Calculated properties

Q: What does BEEF-vdW give for hexagonal AlC3Ta4 (P63/mmc)?
A: The mean atomic volume is 12.9 Å³/atom.
In the lab, AlC3Ta4 (P63/mmc) shows a volume of 12.64 Å³/atom (293 K, diffraction).

Q: What does r2SCAN+D4 give for tetragonal red lead?
A: The mean atomic volume is 18.8 Å³/atom.
When it is measured, the volume is 18.20 Å³/atom (293 K, diffraction).

Task: estimate the r2SCAN result for tetragonal Ag2KPS4 (I-42m).
Answer: mean atomic volume 22.6 Å³/atom
As measured, it has a volume of 22.56 Å³/atom (diffraction).

Q: What does r2SCAN+rVV10 give for cubic Yb (ytterbium) (Fm-3m)?
A: The mean atomic volume is 34.0 Å³/atom.
Experiment gives Yb (P63/mmc) a volume of 41.63 Å³/atom (diffraction).

Q: What does r2SCAN give for monoclinic Li2O6TeW (P21/c)?
A: The mean atomic volume is 12.2 Å³/atom.
In experiments on Li2O6TeW (P21/c), the volume is 12.21 Å³/atom (293 K, diffraction).

Q: What does r2SCAN give for orthorhombic dicalcium germanide?
A: The mean atomic volume is 27.8 Å³/atom.
Experimentally, Ca2Ge (P63mc) has a volume of 31.39 Å³/atom (diffraction).

Q: What does PBEsol give for Na2B8O13 (P21/c)?
A: The mean atomic volume is 10.7 Å³/atom.
In the lab, Na2B8O13 (P21/c) shows a volume of 10.47 Å³/atom (diffraction).

Task: estimate the MS2 result for cubic Na3Si17 (Fd-3m).
Answer: mean atomic volume 19.7 Å³/atom

Q: What does HSE06+D3 give for scheelite-type strontium molybdate (I41/a)?
A: The mean atomic volume is 14.2 Å³/atom.
In the lab, it shows a volume of 14.71 Å³/atom (diffraction).

Task: estimate the r2SCAN result for Heusler GaMnRu2 (Fm-3m).
Answer: mean atomic volume 13.2 Å³/atom

Q: What does RPBE give for 1T-PtS2 (P-3m1) (remark: it relaxed far from the starting structure)?
A: The mean atomic volume is 27.9 Å³/atom.
Experimentally, PtS2 (P-3m1) has a volume of 18.26 Å³/atom (diffraction).

Task: estimate the r2SCAN0 result for Fe2Mo3O8 (P63mc).
Answer: mean atomic volume 11.0 Å³/atom
As measured, it has a volume of 11.20 Å³/atom (diffraction).